Crystal & Symmetry & Case & Method & Result & expt. \\
\hline
orthorhombic Ag₂GeSTe₂ & Cmc2₁ & - & HSE06 hybrid DFT & formation energy -0.17 eV per atom & - \\
orthorhombic LuScNi₂Al₄ & Amm2 & 1 + 1 superlattice & r2SCAN meta-GGA & density 5.679 g/cm³; mean distance to the nearest neighbour 2.490 Å; lattice constant a 6.716 Å; lattice constant b 4.003 Å; lattice constant c 9.684 Å; mean distance from Sc to its 13 nearest neighbours 3.014 Å & - \\
tetragonal ordered Zr₀.₅Hf₀.₅O₂ & I4₁/a & - & DFT-LDA & volume 10.7 Å³ per atom & - \\
trigonal SrCaMgH₆ & P3̄m1 & 2 + 2 superlattice & DFT-LDA & hole mass (harmonic mean over directions) 0.386 m_e & - \\
orthorhombic MgAsP & I2₁2₁2₁ & 1 + 1 superlattice & HSEsol & hole mass (harmonic mean over directions) 0.325 m_e & - \\
ScTiGe & P4/nmm & - & PBEsol+DMFT & largest lasting moment of a d shell in the paramagnet 0.299 μB; largest instantaneous moment of a d shell 1.662 μB; mass enhancement of the quasiparticles 1.220 & - \\
orthorhombic ZrVCN & Pmma & - & HSE06 hybrid DFT & volume 10.6 Å³ per atom & - \\
tetragonal WFePt₂ & P4/mmm & - & DFT-LDA & formation energy -0.22 eV per atom & - \\
tetragonal Zr₄CuAs & P4/mcc & - & MS-B86bl & computed band gap 0.00 eV & - \\
orthorhombic ZrNbMo₂Si₂ & Pmn2₁ & - & TASK & density of states within about 0.4 eV of the Fermi level 0.527 states/eV per atom & - \\
epsilon-Cu₃Sn & Pmmn & - & r2SCAN meta-GGA & lattice constant a 4.281 Å; lattice constant b 5.476 Å; lattice constant c 4.789 Å; density 9.152 g/cm³; mean distance to the nearest neighbour 2.609 Å; mean distance from Cu to its 12 nearest neighbours 2.703 Å & a = 4.32, b = 5.49, c = 4.74 Å (diffraction, on the paper's own axes), density = 8.9 g/cm³ (orthorhombic Cu3Ti type) \\
In2AlPBi2 & I-4m2 & - & DFT-LDA & formation energy 0.03 eV per atom & - \\